DFT results

Y₂CuGe (yttrium copper germanide) (Amm2, #38) by GGA-PBEsol → density of states N(E) averaged over approximately EF ± 0.2 eV 0.869 states/eV per atom, mean magnitude of the group velocity on the Fermi surface 2.264 10⁵ m/s, modulus of rigidity (Hill average) 45.43 GPa, VRH Young's modulus 114.4 GPa, polycrystalline Poisson's ratio ν (Hill average) 0.259, longitudinal sound velocity vl (polycrystalline) 4.830 km s⁻¹
Zn₅InTe (zinc indium telluride) (P4/mmm, #123) by r²SCAN → density of states N(E) averaged over approximately EF ± 0.2 eV 0.297 states/eV per atom
Zr₆Sn₂O (zirconium tin oxide) (Fm-3m, #225), in the Ti₆Sn₂O lattice by r²SCAN+rVV10 → density of states N(E) averaged over approximately EF ± 0.2 eV 0.950 states/eV per atom
CaLi₂InS₄ (calcium lithium indium sulfide) (I-42m, #121), in the CaAg₂InS₄ lattice by vdW-DF-cx → density of states N(E) averaged over approximately EF ± 0.2 eV 0.866 states/eV per atom
intermetallic YZrIn (P6₃/mmc, #194) by rev-vdW-DF2 → density of states N(E) averaged over approximately EF ± 0.2 eV 1.481 states/eV per atom
intermetallic TiIr₂Au (P4/mmm, #123) by r²SCAN+SOC → density of states N(E) averaged over approximately EF ± 0.2 eV 0.671 states/eV per atom, mean magnitude of the group velocity on the Fermi surface 3.480 10⁵ m/s
bcc tungsten, +0.75% [110] uniaxial strain by r²SCAN → density of states N(E) averaged over approximately EF ± 0.2 eV 0.399 states/eV per atom, mean magnitude of the group velocity on the Fermi surface 8.490 10⁵ m/s, orientationally averaged unscreened plasma frequency 7.478 eV, ρ × λ (directional average) 8.905 10⁻¹⁶ Ω m², strain energy 0.966 meV/atom, stress along the uniaxial loading direction (positive for tension) 2.651 GPa [observed: W (Im-3m): product of resistivity and mean free path 10.1 10⁻¹⁶ Ω m² (film, by Fuchs' model, Fuchs-Sondheimer fit of resistivity against thickness); unstrained W (Im-3m): plasma energy 6.2 eV (295 K, Drude fit)]
ZrHfPt (P4/nmm) by GGA-PBEsol → density of states N(E) averaged over approximately EF ± 0.2 eV 0.518 states/eV per atom, modulus of rigidity (Hill average) 63.96 GPa, VRH Young's modulus 168.9 GPa, stiffness matrix element C11 249.4 GPa, stiffness matrix element C12 120.9 GPa, stiffness matrix element C13 126.5 GPa
MoRu2Al (P4/mmm) by r²SCAN → density of states N(E) averaged over approximately EF ± 0.2 eV 0.552 states/eV per atom, mean magnitude of the group velocity on the Fermi surface 5.146 10⁵ m/s
Si₃C (Pmn2₁, #31) by HSE → density of states N(E) averaged over approximately EF ± 0.2 eV 0.050 states/eV per atom
NiCuTe (nickel copper telluride) (F-43m, #216) by LDA+SOC → density of states N(E) averaged over approximately EF ± 0.2 eV 0.520 states/eV per atom, mean magnitude of the group velocity on the Fermi surface 5.732 10⁵ m/s
Rh₂GaGe (rhodium gallium germanide) (Fm-3m, #225) by HSE → density of states N(E) averaged over approximately EF ± 0.2 eV 0.765 states/eV per atom, mean magnitude of the group velocity on the Fermi surface 3.209 10⁵ m/s, stiffness matrix element C11 51.75 GPa, stiffness matrix element C12 283.6 GPa, stiffness matrix element C44 34.80 GPa
LaScAs (lanthanum scandium arsenide) (P4/nmm, #129) by r²SCAN → density of states N(E) averaged over approximately EF ± 0.2 eV 1.112 states/eV per atom, orientationally averaged unscreened plasma frequency 2.889 eV, Drude ħω_p (ab-plane component) 3.215 eV, free-carrier plasma energy in the c direction 2.091 eV, ρ × λ (directional average) 17.28 10⁻¹⁶ Ω m², in-plane ρλ product 13.52 10⁻¹⁶ Ω m²
intermetallic WAl₅ (R32, #155), uniaxial [1-100] strain of +3.6%, laterally clamped by HSE → density of states N(E) averaged over approximately EF ± 0.2 eV 0.242 states/eV per atom, strain energy 12.14 meV/atom, stress along the uniaxial loading direction (positive for tension) 6.538 GPa
intermetallic WAl (P4/nmm, #129), in the WSi lattice by LDA → density of states N(E) averaged over approximately EF ± 0.2 eV 0.488 states/eV per atom, mean magnitude of the group velocity on the Fermi surface 4.545 10⁵ m/s
In₆Al₂O (indium aluminum oxide) (Fm-3m, #225) by HSE → density of states N(E) averaged over approximately EF ± 0.2 eV 0.389 states/eV per atom
Hf₂PdH₂ (hafnium palladium hydride) (I4/mmm, #139) by OFR2 → density of states N(E) averaged over approximately EF ± 0.2 eV 0.655 states/eV per atom
NiCuSb₂ (nickel copper antimonide) (P-3m1, #164), (11-20) biaxial strain, ε = -2% by GGA-PBEsol → density of states N(E) averaged over approximately EF ± 0.2 eV 0.377 states/eV per atom, mean magnitude of the group velocity on the Fermi surface 7.358 10⁵ m/s, strain energy 8.008 meV/atom, mean in-plane normal stress in the tension-positive convention -3.698 GPa
Mo₂ZrSiC₄ (P3m1, #156) by HSE → density of states N(E) averaged over approximately EF ± 0.2 eV 0.244 states/eV per atom
vanadium dioxide(R), at 4.5 GPa by WC → density of states N(E) averaged over approximately EF ± 0.2 eV 0.502 states/eV per atom, spin polarization near the Fermi level 85.55 %, maximum local spin moment 0.890 μ_B
intermetallic BaMgZn₂ (Amm2, #38) by HSEsol → density of states N(E) averaged over approximately EF ± 0.2 eV 0.468 states/eV per atom, mean magnitude of the group velocity on the Fermi surface 6.147 10⁵ m/s
CaLaNi₂Si₄ (calcium lanthanum nickel silicide) (Amm2, #38), (100) biaxial strain, ε = +3% by r²SCAN → density of states N(E) averaged over approximately EF ± 0.2 eV 0.410 states/eV per atom, strain energy 18.60 meV/atom, mean in-plane normal stress in the tension-positive convention 5.401 GPa
WZrTa₂Ge₂ (tungsten zirconium tantalum germanide) (I4mm, #107), in the HfZrTa₂Ge₂ lattice by HSE12s → density of states N(E) averaged over approximately EF ± 0.2 eV 0.486 states/eV per atom
chromium monogermanide (CrGe) (P2₁3, #198), +1.5% (001) biaxial strain, out-of-plane dimension fixed by HISS → density of states N(E) averaged over approximately EF ± 0.2 eV 0.347 states/eV per atom, spin polarization near the Fermi level -9.04 %, maximum local spin moment 3.982 μ_B
intermetallic Y₂RuNiZn (Imm2, #44) by optB88-vdW → density of states N(E) averaged over approximately EF ± 0.2 eV 0.668 states/eV per atom
MgNiP (magnesium nickel phosphide) (P4/nmm, #129) by HSE → density of states N(E) averaged over approximately EF ± 0.2 eV 0.357 states/eV per atom, modulus of rigidity (Hill average) 58.86 GPa, VRH Young's modulus 151.1 GPa, stiffness matrix element C11 190.3 GPa, stiffness matrix element C12 64.38 GPa, stiffness matrix element C13 82.58 GPa
intermetallic TaNi₆Sn (P4/mmm, #123), in the TaPt₆Sn lattice by GGA-PBEsol → density of states N(E) averaged over approximately EF ± 0.2 eV 0.733 states/eV per atom
intermetallic Ti₂VMo₂ (R-3m, #166) by LDA → density of states N(E) averaged over approximately EF ± 0.2 eV 1.294 states/eV per atom
Pt2LiB (P-3m1) by HSE → density of states N(E) averaged over approximately EF ± 0.2 eV 0.187 states/eV per atom, mean magnitude of the group velocity on the Fermi surface 7.291 10⁵ m/s
RhCo4 (R-3m) by GGA-PBEsol → density of states N(E) averaged over approximately EF ± 0.2 eV 1.273 states/eV per atom, spin polarization near the Fermi level -39.56 %, modulus of rigidity (Hill average) 118.4 GPa, VRH Young's modulus 304.9 GPa, stiffness matrix element C11 432.6 GPa, stiffness matrix element C12 159.7 GPa
Ti₂WB₆ (titanium tungsten boride) (R-3m, #166) by HISS → density of states N(E) averaged over approximately EF ± 0.2 eV 0.195 states/eV per atom
W3MoAl2C2 (P3m1) by TM → density of states N(E) averaged over approximately EF ± 0.2 eV 0.591 states/eV per atom